We ran r2SCAN on cubic Ca$_3$Co$_4$Ge$_4$ (I$\bar{4}$3m, #217) and found that its average volume per atom is 17.5 Å³ per atom.
We ran r²SCAN+rVV10 on InGa2Bi2 (P4/mbm) and found that its average volume per atom is 25.5 Å³ per atom.
Experimentally, C6H12F6O8S4Sr (C2/c) has a volume of 12.12 Å³/atom (143 K, diffraction). We ran r²SCAN+rVV10 on monoclinic C$_6$H$_{12}$F$_6$O$_8$S$_4$Sr (C2/c, #15) and found that its average volume per atom is 11.1 Å³ per atom.
We ran r²SCAN+U on tetragonal CaCu$_2$F$_6$ (I4/mmm, #139) and found that its average volume per atom is 12.2 Å³ per atom.
We ran r2SCAN on orthorhombic Y$_6$CoRh$_5$ (Cmmm, #65) and found that its average volume per atom is 19.9 Å³ per atom.
When monoclinic K$_3$LaNd$_2$O$_6$ (C2/m, #12) is calculated with r2SCAN, the average volume per atom is 18.0 Å³ per atom.
Experiment gives BaAg2SnSe4 (I222) a volume of 27.81 Å³/atom (298 K, diffraction). We ran r²SCAN+rVV10 on orthorhombic BaAg$_2$SnSe$_4$ (Ama2, #40) and found that its average volume per atom is 28.6 Å³ per atom.
We ran r2SCAN on cubic Ti$_2$MoIr (Fm$\bar{3}$m, #225) and found that its average volume per atom is 15.0 Å³ per atom.
When tetragonal Ti$_2$MnIr$_2$CuGa$_2$ (P$\bar{4}$m2, #115) is calculated with r2SCAN, the average volume per atom is 14.1 Å³ per atom.
When tetragonal Mg$_2$Rh$_5$GeP$_2$ (P4/mbm, #127) is calculated with r2SCAN, the average volume per atom is 14.4 Å³ per atom.
When orthorhombic La$_{12}$ZnSi$_5$ (Immm, #71) is calculated with r2SCAN, the average volume per atom is 30.1 Å³ per atom.
We ran r²SCAN+rVV10 on hexagonal ordered W$_{0.5}$Mo$_{0.5}$TeSe (P$\bar{6}$m2, #187) and found that its average volume per atom is 23.0 Å³ per atom.
As measured, Ag(AsF6)F (Pnma) has a volume of 14.52 Å³/atom (diffraction). We ran r2SCAN on orthorhombic Ag(AsF$_6$)F (Imma, #74) and found that its average volume per atom is 15.3 Å³ per atom.
When monoclinic C$_{14}$H$_{19}$NO$_3$ (Cc, #9) is calculated with r²SCAN+rVV10, the average volume per atom is 8.3 Å³ per atom.
When Rb3Pm2ErO6 (C2/m) is calculated with r2SCAN, the average volume per atom is 17.9 Å³ per atom.
We ran r2SCAN on FeAs4 (C2221) and found that its average volume per atom is 17.5 Å³ per atom.
When Yb4Zr3O12 (P1) is calculated with r2SCAN, the average volume per atom is 12.7 Å³ per atom.
We ran r²SCAN+U+rVV10 on V3ICl7 (P3m1) and found that its average volume per atom is 25.0 Å³ per atom.
When rhombohedral Na$_4$Y$_3$ScO$_8$ (R$\bar{3}$m, #166) is calculated with r2SCAN, the average volume per atom is 13.2 Å³ per atom.
We ran r2SCAN on orthorhombic Y$_4$Ni$_3$Ge$_8$ (Pmm2, #25) and found that its average volume per atom is 18.4 Å³ per atom.
We ran r2SCAN on Zr2PtGa2 (P4/mbm) and found that its average volume per atom is 17.8 Å³ per atom.
We ran r2SCAN on orthorhombic Ti$_8$IrSn$_2$ (Immm, #71) and found that its average volume per atom is 17.8 Å³ per atom.
We ran r2SCAN on tetragonal Ca$_2$Au$_4$Zn$_3$Al (P$\bar{4}$m2, #115) and found that its average volume per atom is 20.1 Å³ per atom.
When orthorhombic SrIn$_4$Se$_7$ (Pmn2$_1$, #31) is calculated with r²SCAN+rVV10, the average volume per atom is 30.4 Å³ per atom.